Simulation summary

1. Ba2HfTe4 (I4/mmm, #139): PBE (remark: doubtful) D(E) averaged from about 0.2 eV below to about 0.2 eV above E_F 0.083 states/eV per atom
2. InGa2AlP4 (P-4m2), +3% uniaxial strain along [001]: HSE06@PBE calculated direct gap E_g,dir 2.181 eV
3. NaCuFeF6 (P321, #150): PBE+U magnetization M 0.44 Bohr magnetons per atom
4. NbPb2CGe2 (P3m1, #156): PBEsol formation energy per atom 0.71 eV/atom
5. ordered AlP0.5As0.5 (P-4m2, #115): GW (G0W0@PBE) calculated band gap 2.09 eV
6. FePt2 (I4/mmm, #139), on the lattice of FeNi2: PBEsol magnetization M 0.63 Bohr magnetons per atom
7. Cu3AsP2Cl2 (Fmm2), at 6 GPa: PBE atomic volume 18.7 A^3/atom
8. HfNb2C3 (C2/m, #12): LDA (remark: doubtful: it includes the strain energy of another functional's geometry) E_rel (reference: C2/m ordering, 44% unlike pairs) 1.694 meV/atom
9. α-tin (Fd-3m, #227): GFN1-xTB (tight binding) (remark: without LO-TO splitting) highest phonon wavenumber at q = 0 (without LO–TO splitting) 220 1/cm; vs experiment: Sn (diamond cubic (alpha-Sn), Fd-3m): highest zone-centre phonon = 198 cm⁻¹ (film, 300 K, Raman spectroscopy)
10. ScTi6Ta (P-6m2, #187): PET-OMAD-S (machine-learned potential) lowest optical phonon frequency at Γ (imaginary shown as negative) 70.33 1/cm
11. LiAsSe2 (Cm, #8): LDA atomic volume 19.9 A^3/atom; vs experiment: LiAsSe2 (Cc): volume = 21.74 Å³/atom (100 K, diffraction)
12. ZrMo3N4 (P2/m, #10): SCAN calculated band gap 0.00 eV
13. TaSnSe4 (P-3m1), on the lattice of VSnSe4: LDA D(E) averaged from about 0.2 eV below to about 0.2 eV above E_F 0.334 states/eV per atom
14. BiAsTe2 (P3m1): PBE+D3(BJ) (remark: doubtful) stiffness matrix element C44 46.74 GPa, Hill-averaged Poisson ratio 0.237, v_L (polycrystal) 3.393 km s⁻¹, transverse elastic wave velocity in the polycrystal 1.992 km s⁻¹, Θ_D (elastic) 212.8 K
15. ordered HgTe0.25Se0.25S0.5 (Cm, #8): HSE06 (remark: doubtful: the step to a band edge, which was taken from another method's bands, may not hold here) calculated band gap 0.00 eV
16. ordered SrTi0.5Zr0.5O3 (P4/mmm, #123): PBEsol (remark: doubtful) hole effective mass (harmonic mean over directions) 1.259 m_e
17. Ru3Sn2 (R-3m): PET-OMat-S (machine-learned potential) formation energy per atom 0.09 eV/atom
18. SbTe (Fm-3m): PBEsol (remark: without LO-TO splitting) highest phonon wavenumber at q = 0 (without LO–TO splitting) 125 1/cm
19. ordered Zr0.5Ti0.5TaSi2 (Pmm2, #25): PBEsol (remark: doubtful) atomic volume 15.8 A^3/atom
20. BaPbSn2S4 (C2/m, #12), +1.5% biaxial strain in the (010) plane: PBEsol distance from Pb to its farthest first-shell neighbor 2.983 Å, strain perpendicular to the (010) plane -1.027 %
21. Ba2ZrPbO6 (Fm-3m, #225), +1.5% biaxial strain in the (111) plane, other dimensions held: r2SCAN+rVV10 calculated band gap 2.32 eV
22. silicon dioxide (Fd-3m, #227), +3.6% uniaxial strain along [001]: PBEsol electron effective mass 0.58 m_e; vs experiment: SiO2 (amorphous): electron mass = 0.5 m_e (film, tunnelling effective mass, thermally grown thin oxide, Fowler-Nordheim tunnelling)
23. Mg2SSe (P-4m2): PET-MAD-S 1.6 (machine-learned potential) atomic volume 24.5 A^3/atom
24. KLiSO (P3m1): GW (G0W0@PBE) calculated band gap 2.74 eV